With AFQMC on the volume (with the RPA's size correction), we obtain for ordered Ga$_{0.5}$Al$_{0.5}$N in P3m1 an equilibrium volume V$_{0}$ from auxiliary-field QMC of 10.99 A^3/atom, a relative change in cell volume on going from DFT to auxiliary-field QMC of 0.8 % and a B$_{AFQMC}$ of 199 GPa.

With AFQMC on the volume (with the RPA's size correction and r2SCAN's curve), we obtain for FeSi-type osmium monosilicide an equilibrium volume V$_{0}$ from auxiliary-field QMC of 13.51 A^3/atom and a B$_{AFQMC}$ of 223 GPa. Measurements on it find a volume of 13.22 Å³/atom (diffraction).

With AFQMC on the volume (with the RPA's size correction), we obtain for zinc-blende CdTe in F-43m an equilibrium volume V$_{0}$ from auxiliary-field QMC of 34.32 A^3/atom, a relative change in cell volume on going from DFT to auxiliary-field QMC of -2.6 % and a B$_{AFQMC}$ of 45 GPa. When it is measured, the volume is 34.01 Å³/atom (diffraction) and the bulk modulus is 42 GPa (zincblende, powder, high-pressure XRD).

Calculations on zinc-blende BePo in F-43m with AFQMC on the volume (with the RPA's size correction) yield an equilibrium volume V$_{0}$ from auxiliary-field QMC of 24.50 A^3/atom, a relative change in cell volume on going from DFT to auxiliary-field QMC of -3.1 % and a B$_{AFQMC}$ of 60 GPa.